Simulation summary

BaCa₄Zn [P4/mmm] was studied in GGA-PBEsol, where its frequency of the lowest Γ-point optical mode (negative values denote imaginary frequencies) equals 35.76 cm-1. the Ti₃N(101̄0) surface [R3̄c] (5.9 Å film) was studied in r²SCAN, where its surface energy per unit area equals 2.49 J/m^2. Within MACE-MPA-0 (machine-learned potential), Ag replacing Hg in HgZn₂Te₃ [C2] (1 in 4) is found to have a substitutional energy of 0.30 eV. Within HSEsol, the ordered Cd₀.₆Hg₀.₄S₀.₆Se₀.₄(100) surface [C2] (9.4 Å film) is found to have a computed band-gap energy of 2.00 eV. A (100) surface slab of ScCoC₂ (about 12 Å thick, with Ni for the outermost Co) was studied in r²SCAN, where its work function Φ equals 3.72 eV. Within PET-MAD-S 1.6 (machine-learned potential), Pb2CdSeTe2 [P3m1] is found to have a frequency of the lowest Γ-point optical mode (negative values denote imaginary frequencies) of 38.85 cm-1. Within r2SCAN+SOC, TiTaNbRu₃ [P4mm] (remark: doubtful: it includes the strain energy of another functional's geometry) is found to have a formation enthalpy of -0.50 eV per atom. Within r²SCAN, copper germanium sulfide [Imm2] is found to have a length of lattice vector a of 3.750 angstrom, a lattice constant b of 11.10 angstrom and a lattice parameter c of 5.275 angstrom. Within EAM (force field), Ti₂Al₃ [P4/m] (remark: without LO-TO splitting) is found to have a highest Γ-point phonon frequency of 405 cm-1. CrSi2-type tantalum digermanide was studied in GGA-PBEsol, where its average volume per atom equals 15.9 Å³ per atom. When it is measured, the volume is 15.79 Å³/atom (diffraction). CaMgCu [P-62m] was studied in SevenNet-l3i5 (machine-learned potential), where its bulk modulus B equals 40 GPa. Within HSE06, Pb replacing Si in wadsleyite (magnesium orthosilicate) (1 in 8) is found to have a computed maximum bandgap in the neighbourhood of the Fermi energy of 4.082 eV and a computed HOMO-LUMO energy gap ΔEHL of 4.082 eV. When undoped Mg2SiO4 (forsterite, Pnma) is measured, the band gap is 8.4 eV (single crystal). Within HSE06, the mercury sulfide(100) surface [P4₂/mnm] (14.3 Å film) is found to have a computed band-gap energy of 1.09 eV. As measured, bulk HgS (α (trigonal)) has a band gap of 2.0 eV. SrNiCuGa [R3m] was studied in HSE12s, where its electronic DOS in a window of about ±0.4 eV centered on the Fermi energy equals 0.461 states/eV per atom. ZnAlGaSe4 [Imma] was studied in GGA-PBEsol, where its Debye characteristic temperature from elastic data equals 293.6 K, its hole effective mass mh* harmonically averaged over directions equals 0.532 mₑ and its highest Γ-point phonon frequency of the simulation cell equals 351.8 cm-1. Within WC, ZnCdO4 [P21/c] is found to have a formation enthalpy of -0.77 eV per atom. Within PET-OMat-S (machine-learned potential), a neutral Mg-site vacancy in ordered Mg₀.₅Cd₀.₅Te [Pmn2₁] (32-atom cell, from the pure elements) is found to have an E_f of 3.38 eV. S replacing C (site 5 of 8) in ordered Ta₀.₅Nb₀.₅C [R3m] (12.5% S) was studied in GGA-PBEsol, where its electronic DOS in a window of about ±0.4 eV centered on the Fermi energy equals 0.345 states/eV per atom. Within HSE06, the (11-20) surface of RbRuF6 [R-3m] (11.7 Å film) is found to have a largest local magnetic moment (spin contribution) of 1.895 Bohr magnetons. Within optB86b-vdW, Zr replacing Ba in barium nickelate [P6₃mc] (1 in 6) is found to have a M_tot per cell of 1.999 Bohr magnetons and a largest local magnetic moment (spin contribution) of 0.455 Bohr magnetons. Within PBEsol+DMFT, a neutral Mn-site vacancy in Mg₂CrMn₃S₈ [R3̄m] (28-atom cell) is found to have a largest persistent d-electron local moment in the paramagnet of 3.001 Bohr magnetons and a largest instantaneous d-electron local moment of 3.264 Bohr magnetons. BiSbSe4 [P-1] was studied in MS-PBEl (remark: doubtful: it includes the strain energy of another functional's geometry), where its formation energy referenced to the C2/m phases of SbSe₂ and BiSe₂ equals 1.230 meV/atom. Within r²SCAN, W replacing Sc (8-fold site) in Sc₄Pt₃Ag [R3̄m] (1 in 16) is found to have a substitutional energy of 3.47 eV. Within HSE06, the ScCo₄Sn₂Ge₄(001) surface [I4̄2m] (8.3 Å film) is found to have an electronic DOS in a window of about ±0.2 eV centered on the Fermi energy of 0.236 states/eV per atom.